First-principles data

[r2SCAN+D3(BJ)] CH₇N₇O₄ [Pc, No. 7], -0.75% biaxial strain in the (001) plane (remark: doubtful): m_e* = 6.35 m_e
[PBEsol+D3(BJ)] C₁₈H₂₄N₂O₄ [P1̄, No. 2], at 1 GPa (remark: doubtful): m_e* = 1.29 m_e
[DFT-LDA] PtTe₂ [Pnma, No. 62] (remark: doubtful: it includes the strain energy of another functional's geometry): heat of formation = -0.36 eV atom⁻¹ [observed: PtTe2 (P-3m1): formation enthalpy = -14 kcal/mol (298 K)]
[MVS] PuRu2Si2 [Fmmm], +1.2% biaxial strain in the (001) plane (remark: not the ground state): theoretical energy gap = 0.00 eV
[DFT (PBEsol)] NaCdAsO4 [I-4], on the lattice of NaZnAsO4: mean NN distance = 1.868 angstrom, avg. NN distance at the Cd site (4 neighbors) = 2.150 angstrom
[DFT (PBEsol)] Pb₂Li₂Se₃ [C2/m, No. 12]: hole effective mass m_h* harmonically averaged over directions = 0.537 m_e, isotropic shear modulus μ (Hill approximation) = 15.14 GPa, isotropic Young's modulus in the Voigt–Reuss–Hill (VRH) scheme = 37.23 GPa, Hill-averaged Poisson ratio = 0.229, v_L (polycrystal) = 2.599 km s⁻¹
[DFT-LDA] Pt₂Nb₃Ti₃ [R32, No. 155]: volume = 15.7 Å³/atom
[DFT (PBEsol)] Cd2LaRh [Cmcm], +1% uniaxial strain along [010]: theoretical energy gap = 0.00 eV
[PBEsol+D3(BJ)] TeAsBr [P3m1, No. 156] (remark: without LO-TO splitting): maximum zone-center phonon frequency (no LO-TO splitting) = 240 cm^-1
[PET-OMat-S (machine-learned potential)] Cu₃AuMg₂ [R3̄m, No. 166]: lowest optical-branch frequency at the BZ center (negative for an imaginary mode) = 59.17 cm^-1
[WC] TaLaBa₂O₆ [C2/m, No. 12], -1% uniaxial strain along [100]: theoretical lowest direct bandgap = 3.639 eV
[r2SCAN meta-GGA] Rb2TaNbO6 [Imm2], +1.12% shear strain between [010] and [100]: theoretical energy gap = 2.71 eV
[WC] HgPbS₂ [P3m1, No. 156]: volume = 26.4 Å³/atom
[DFT (PBEsol)] PbTa₃C [Cmcm, No. 63] (remark: without LO-TO splitting): maximum zone-center phonon frequency (no LO-TO splitting) = 747 cm^-1
[LDA+SOC] ZnNi₄U [F4̄3m, No. 216]: density of states within about 0.2 eV of the Fermi energy = 1.206 states/eV per atom
[optPBE-vdW] CrBaF₆ [Fm3̄m, No. 225], spins up-up-down: volume = 21.9 Å³/atom [observed: CrBaF6 (R-3m): volume = 13.83 Å³/atom (diffraction)]
[DFT (PBEsol)] RuNbK₂O₆ [Fm3̄m, No. 225]: density of states within about 0.2 eV of the Fermi energy = 0.516 states/eV per atom, isotropic shear modulus μ (Hill approximation) = 117.8 GPa, isotropic Young's modulus in the Voigt–Reuss–Hill (VRH) scheme = 293.5 GPa, elastic stiffness coefficient c11 = 414.6 GPa, elastic stiffness coefficient c12 = 81.28 GPa, elastic stiffness coefficient c44 = 93.12 GPa
[N12] MoNiO₄ [Cmcm, No. 63], spins parallel: magnetization M = 0.33 μB per atom
[r2SCAN meta-GGA] ordered Sr₀.₅Ca₀.₅TiO₃ [P4/mmm, No. 123]: volume = 11.7 Å³/atom
[DFT (PBEsol)] LaTiTaO6 [P-31c]: heat of formation = -3.27 eV atom⁻¹
[WC] PtHfGe [P6̄2m, No. 189] (remark: doubtful: it includes the strain energy of another functional's geometry): ΔE relative to Pnma = 48.30 meV per atom
[optB88-vdW] ordered MoPtS₂.₅Te₁.₅ [P3m1, No. 156]: density of states within about 0.4 eV of the Fermi energy = 0.459 states/eV per atom
[DFT (PBEsol)] Al₂Cu₆CoPt₃ [Cm, No. 8]: volume = 12.6 Å³/atom
[GFN1-xTB (tight binding)] V2C [P-3m1]: elastic stiffness coefficient c44 = 46.89 GPa, Hill-averaged Poisson ratio = 0.280, v_L (polycrystal) = 5.938 km s⁻¹, S-wave velocity of the polycrystalline material = 3.282 km s⁻¹, Debye temperature derived from elastic moduli = 491.3 K [observed: V2C (phase not stated): Debye temperature = 490 K (calorimetric, low-temperature specific heat)]